Sn2SeS3 [P-3m1] by r2SCAN+D3(BJ) → m$_e$* 0.46 m₀
InAl [P4/mmm, tetragonal] by SCAN → volume 20.9 Å^3/atom
Mg$_2$GeSiN$_4$ [Pc, monoclinic], neutral nitrogen vacancy (V$_{\mathrm{N}}$) (site 4 of 4), cell size N$_{atoms}$ = 32 by HSE06@PBE → calculated largest spacing between adjacent energy levels near the Fermi level 1.901 eV, calculated E$_{gap}$ (HOMO-LUMO) 1.063 eV, total spin magnetic moment of the cell 1 μB, max. atomic spin moment m$_s$ 0.144 μB
GeSi2C2Sn [P3m1], Bi substituting for Si (next to 4 C), 1 in 8 by PBEsol → unit-cell edge length a 3.581 angstrom, c-axis length 8.746 angstrom, average bond length at the dopant site (4 nearest neighbors) 2.407 angstrom, relative change in volume per atom 5.696 %
Zr$_2$GeSiO$_8$ [P-4m2, tetragonal], neutral germanium-on-zirconium antisite (Ge$_{\mathrm{Zr}}$), cell size N$_{atoms}$ = 24 by PBEsol → average displacement of first-nearest-neighbor atoms away from the defect site -0.163 angstrom, displacement d$_{max}$ of the most displaced host atom 0.170 angstrom
K4ZnAs2 [R-3m], neutral K vacancy (9-fold site), 28-atom cell, from the pure elements by PET-OMat-S+D3(BJ) (machine-learned potential) → ΔE$_f$ 1.53 eV
MoWO$_4$ [Cm, monoclinic] by r2SCAN+D3(BJ) → calculated minimum direct band gap 1.590 eV
Pb8SeS7, sheet by r2SCAN (remark: doubtful: the cell and its end members may not have kept one structure) → alloy formation energy referenced to the corresponding PbSe and PbS sheets 2.739 meV per atom
magnesium peroxide (11-20) surface [R-3m, rhombohedral], 4.8-Å-thick slab by r2SCAN (remark: doubtful: it includes the strain energy of another functional's geometry) → E$_{surf}$ 1.70 J m⁻²
Ni$_4$Pt$_3$Fe$_2$Mn$_3$ [Pm, monoclinic] by PET-OMat-S (machine-learned potential) (remark: not the ground state) → volume 12.0 Å^3/atom
MoWS$_2$Se$_2$ [P-6m2, hexagonal], bismuth substituting for molybdenum (Bi$_{\mathrm{Mo}}$), substitution level 1/4 by MACE-MPA-0+D3(BJ) (machine-learned potential) → energy of substitution 5.30 eV
Cr$_3$VB$_3$C (010) surface [Amm2, orthorhombic], 5.9-Å-thick slab by PET-OMat-S (machine-learned potential) → E$_{surf}$ 3.50 J m⁻²
cubic diamond (carbon) by r2SCAN → volume 5.6 Å^3/atom; vs experiment: volume 5.67 Å³/atom (293 K, diffraction)
WO3 [P4/nmm], neutral W vacancy, 32-atom cell by PBE → calculated largest spacing between adjacent energy levels near the Fermi level 1.475 eV, calculated E$_{gap}$ (HOMO-LUMO) 0.000 eV; vs experiment: undoped WO3 (P21/c): band gap 2.6 eV
α-PtO2 [P-3m1], sheet, 1 layer by rev-vdW-DF2 → m$_e$* 1.43 m₀
Ga$_4$TeSe$_2$S [P3m1, trigonal], neutral tellurium vacancy (V$_{\mathrm{Te}}$), cell size N$_{atoms}$ = 32 by r2SCAN+D3(BJ) → calculated largest spacing between adjacent energy levels near the Fermi level 0.492 eV, calculated E$_{gap}$ (HOMO-LUMO) 0.492 eV
AlNaK$_2$As$_2$ (010) surface [Ibam, orthorhombic], 22.7-Å-thick slab by r2SCAN → ionization potential 2.04 eV
hafnium orthosilicate (010) surface [Cmmm, orthorhombic], 6.6-Å-thick slab by HSE06@PBE → ionization potential 8.57 eV
lithium fluoride [I4/mmm, tetragonal], mercury substituting for lithium (Hg$_{\mathrm{Li}}$), +0.5% biaxial strain in the (001) plane, 1/16 doping by PBEsol+D3(BJ) → total spin magnetic moment of the cell 0.999 μB, max. atomic spin moment m$_s$ 0.407 μB
HgZnS$_2$ [P-4m2, tetragonal] by Stillinger-Weber (force field) → E$_{mix}$ (ref. HgS and ZnS, both F-43m) 15.76 meV per atom
Al$_6$CuPt$_2$NiCo$_2$ [Pmm2, orthorhombic] by PBEsol → average distance between Pt and its 8 nearest neighbours 2.589 angstrom
CdZn4S5 [R3m], (11-20) surface, 7.7 Å film by PBEsol → electron affinity χ 3.80 eV
Al$_4$Cu$_5$Ir (010) surface [C2/m, monoclinic], 4.0-Å-thick slab by PBEsol → avg. NN distance r$_{NN}$ 2.434 angstrom, slab thickness between the outermost nuclei 2.267 angstrom, smallest interatomic separation 2.395 angstrom
Al$_4$GaIn$_3$P$_6$As$_2$ [Cm, monoclinic] by GFN1-xTB (tight binding) → K$_0$ 68 GPa
Zn4GeSiO8 [I-4], neutral Zn interstitial, 28-atom cell, from the pure elements by MACE-MPA-0 (machine-learned potential) → ΔE$_f$ 3.27 eV
NbSn2 [Fddd], (010) surface, 5.0 Å film by LDA → density of electronic states g(E) within roughly 0.2 eV on either side of the Fermi level 0.707 states/eV per atom
SiSn [P6$_3$mc, hexagonal] by GLLB-SC → calculated minimum direct band gap 0.432 eV
BiSbSe$_3$ [R3m, rhombohedral], nanosheet, thickness of 3 layers by HSE06 (remark: doubtful) → ionization potential 5.64 eV
BaNCSCl (010) surface [P2$_1$/m, monoclinic], 6.9-Å-thick slab by PBEsol → electron affinity χ 1.65 eV
KRbCl$_2$ [P4/mmm, tetragonal], strontium substituting for rubidium (Sr$_{\mathrm{Rb}}$), doped with 25% strontium by LDA (remark: doubtful) → total spin magnetic moment of the cell 0.116 μB, max. atomic spin moment m$_s$ 0.010 μB
SnSi$_3$O$_8$ [Immm, orthorhombic], neutral silicon vacancy (V$_{\mathrm{Si}}$) (site 1 of 2), cell size N$_{atoms}$ = 36 by TPSS → total spin magnetic moment of the cell 3.932 μB, max. atomic spin moment m$_s$ 0.500 μB
BaSrCd4P4 [C2/m] by PBEsol → volume 23.9 Å^3/atom